Calculated properties

[r²SCAN] MnCoGe (P6_3mc, hexagonal) (remark: the magnetic order is undecided): magnetic moment = 0.0 μB/atom [experiment: MnCoGe (TiNiSi type, Pnma): saturation moment per atom 1.29 μB]
[r²SCAN] La6InSi2 (Immm, orthorhombic): formation energy = -0.6 eV/atom
[r²SCAN] SmIr3B2 (P6/mmm), (11-22) surface: surface energy = 2.0 J/m2
[TASK] ReSbO6 (P2_1/m, monoclinic): theoretical band gap = 2.3 eV
[r2SCAN+rVV10] AgGa15Ge4Sb8Te4 (Cm, monoclinic): volume = 27 Å³/atom
[a search for hops corrected in HSE06 (with a learned potential, which alone relaxed some or all structures)] scheelite HfGeO4: migration barrier for interstitial Cu along the easiest path, by HSE06 = 0.832 eV
[r2SCAN+D4] ScGeTe4 (Cmc2_1, orthorhombic), neutral Te vacancy, tellurium-rich environment: formation energy = 0.7 eV
[r2SCAN+U+rVV10] Ni(ClO4)2 (R-3): volume = 12 Å³/atom
[r2SCANh] Sr15PbGe16O48 (Fm-3m, cubic): magnetic moment = 0.0 μB/atom
[r²SCAN] Ag2CdSiTeSe3 (Cm, monoclinic): electronic permittivity by r2SCAN = 7.74
[r2SCAN+rVV10] Ca5Ge2Bi (I4/mcm, tetragonal): bulk modulus = 42 GPa
[r²SCAN] ZrCuSn (Pnma), (210) surface: work function = 4.0 eV
[r²SCAN] Pd6C (C2/c, monoclinic): magnetic moment = 0.0 μB/atom
[r²SCAN] Ba3Bi2Se6 (C2/m, monoclinic): density = 5.87 g/cm³, energy above competing phases = 46 meV/atom, cohesive energy = 3.82 eV/atom
[band alignment in G0W0 (on r2SCAN's bands)] Zn4BeS5 (I-4m2, tetragonal), (1110) face: ionisation energy by G0W0 = 7.32 eV, margin for making oxygen at pH 7 by G0W0 = 2.07 eV
[r²SCAN] Zr27AsTe26 (P-6m2): shear modulus = 63 GPa, Young's modulus = 156 GPa
[PBEsol] Ta3Ge2 (P4/mbm, tetragonal), (2 0 1) face: surface energy = 1.9 J/m2
[r²SCAN] Pd2Si3 (P6_3/mmc, hexagonal): density = 6.27 g/cm³, energy above competing phases = 143 meV/atom, cohesive energy = 4.71 eV/atom, states at Fermi level = 0.24 per eV per atom
[r²SCAN] Ti3AlC2 MAX phase, dilute-limit H incorporation: heat of solution of H on C's site = 0.01 eV, heat of solution of H on C's site at saturation = 0.91 eV, change of volume by one atom of H on C's site = -1.2 Å³
[r2SCAN+rVV10] Hf2SnSb3 (Pmn2_1, orthorhombic), (1 2 0) face: work function = 4.5 eV
[r²SCAN] Ca2CuO2Cl2 (I4/mmm, tetragonal): largest atomic moment = 0.50 μB, magnetisation = 0.00 T, lead of parallel spins over the best other order = -84 meV per magnetic atom [experiment: ordered moment 0.25 μB (for Cu, neutron diffraction)]
[r2SCAN+rVV10] Hf2N2S (P-3m1, trigonal): shear modulus = 91 GPa, Young's modulus = 233 GPa
[r2SCAN+rVV10] MgAuIn (P-62m, hexagonal): shear modulus = 29 GPa, Young's modulus = 77 GPa
[RPBE] Mn5Ge3 (P6_3/mcm, hexagonal), (0001) face (remark: on (0001), next to Mn): barrier to splitting gaseous H2O in RPBE = 0.22 eV, barrier to splitting adsorbed H2O in RPBE = 0.78 eV, transition-state energy for splitting H2O in RPBE = 0.22 eV, energy of H2O's fragments side by side in RPBE = -1.34 eV
[r²SCAN] CdZn15Si8O40 (P1): density = 3.70 g/cm³, energy above competing phases = 118 meV/atom, cohesive energy = 4.58 eV/atom
[r²SCAN] Tb2Cd7 (P-3m1, trigonal), (11-20) face (remark: on (11−20), O next to Tb, H to Cd and Tb): barrier to splitting adsorbed H2O in r2SCAN = 0.66 eV, transition-state energy for splitting H2O in r2SCAN = -0.41 eV
[r2SCAN+rVV10] KLuZnTe3 (Cmcm, orthorhombic): formation energy = -1.2 eV/atom
[r2SCAN+rVV10 with the RPA's correction] chalcopyrite AgAlTe2, neutral Ag vacancy: energy of a vacancy of Ag with the RPA's correction = 0.86 eV
[r2SCAN+rVV10] Nd2PdTe3 (Pnma, orthorhombic) (remark: 4f moments left out): magnetic moment = 0.0 μB/atom
[PBEsol] PrPdSb (P6_3/mmc, hexagonal) (remark: 4f levels left out): theoretical band gap = 0.0 eV
[HSE06] Cd3Se2S (Cc, monoclinic): theoretical band gap = 1.6 eV
[the study of doping limits (r2SCAN+rVV10, against HSE06's band edges)] Ba2AlSe4 (P2_1/c, monoclinic): n-type doping limit below the conduction-band bottom = 0.37 eV, p-type doping limit above the valence-band top = 0.10 eV, higher doping limit = 0.37 eV